## AlPb2TaO6 (Pmm2)
mBJ results
orientationally averaged effective hole mass (harmonic average): 0.604 m_0

## HfTiSi2O8 (Pmmm), (010) in-plane biaxial strain of -1.5%
PBEsol results
cell volume per atom: 9.5 A^3/atom

## NiAs-type TiAs, (0001) in-plane biaxial strain of +0.8%
PET-MAD-S 1.6 (machine-learned potential) results
remark: without LO-TO splitting
highest-frequency Γ mode without LO–TO splitting: 257 cm⁻¹

## GdPdSi3 (P2/m)
PBE+U results
largest local magnetic moment (spin contribution): 6.910 μ_B

## TiVSi4 (F222), (100) in-plane biaxial strain of -1%
PBE results
mean density of states in a window of roughly ±0.2 eV centred on EF: 0.320 states/eV per atom
total energy per atom referenced to zero strain: 3.183 meV per atom
⟨σ∥⟩ (tension positive): -4.156 GPa

## PbO, 2D sheet, under an in-plane biaxial strain of +1.5%
PW91 results
electron affinity (EA): 2.14 eV

## Pb2ZrHfO6 (P4mm)
PBE results
cell volume per atom: 14.8 A^3/atom

## PtPdTe4 (P21/c), +2.4% [001] uniaxial strain
PET-OMAD-S (machine-learned potential) results
total energy per atom referenced to zero strain: 2.138 meV per atom
uniaxial stress (tension positive): 1.209 GPa

## W2Ir3Co3 (Amm2)
PBEsol results
E_f: -0.22 eV atom⁻¹

## tetragonal ZrOS (P4/nmm), -3% [110] uniaxial strain
PBE0 results
calculated smallest direct gap: 2.144 eV

## Rh2O3(III)-type In2O3, under +2.25% shear between [100] and [001]
r2SCAN results
avg. NN distance rNN: 2.127 angstrom
shortest O–neighbor distance in the first coordination shell: 2.106 angstrom
longest O bond length in the first coordination shell: 2.293 angstrom

## PdPt3SiGe3 (Pm)
LDA results
remark: doubtful: it includes the strain energy of another functional's geometry
E_f: -0.56 eV atom⁻¹

## 3R-WS2 (R3m), pressure: 3 GPa
PBE+D3(BJ) results
low-frequency dielectric constant: 12.7

## BaSrZrSnO6 (Pmmm)
rVV10+U results
calculated energy gap: 3.15 eV

## TaW3C2 (P63/mmc), (10-10) in-plane biaxial strain of -2.25%
PBE results
calculated energy gap: 0.00 eV

## chalcopyrite MgSiN2
PW91 results
calculated smallest direct gap: 3.735 eV
experiment: MgSiN2 (Pna21): smallest direct gap = 6.35 eV (film, optical transmittance)

## Al3As2Sb (P3m1), (10-10) in-plane biaxial strain of +1.5%
PBEsol results
cell volume per atom: 25.4 A^3/atom

## Fe2PtPd (Pmm2)
LDA results
net spin moment: 1.58 μB per atom

## Hf3VS8 (P2/m)
PBE+D3(BJ) results
cell volume per atom: 20.4 A^3/atom

## VFeI6, sheet
r2SCAN results
largest local magnetic moment (spin contribution): 3.688 μ_B

## Cs2Pb2Cl3I3 (P-4m2), pressure: 6 GPa
r²SCAN+rVV10 results
cell volume per atom: 35.7 A^3/atom

## ferroelectric LiTaO3 (R3c), +1.5% biaxial strain in the (0001) plane
PBEsol results
min. optical phonon freq. at Γ (imag. as negative): 134.4 cm⁻¹

## RuCoSi4 (P4/mmm)
PBEsol results
cell volume per atom: 13.6 A^3/atom

## Mg2SiGeO6 (Cm), under +2.25% shear between [010] and [100]
LDA results
calculated energy gap: 3.23 eV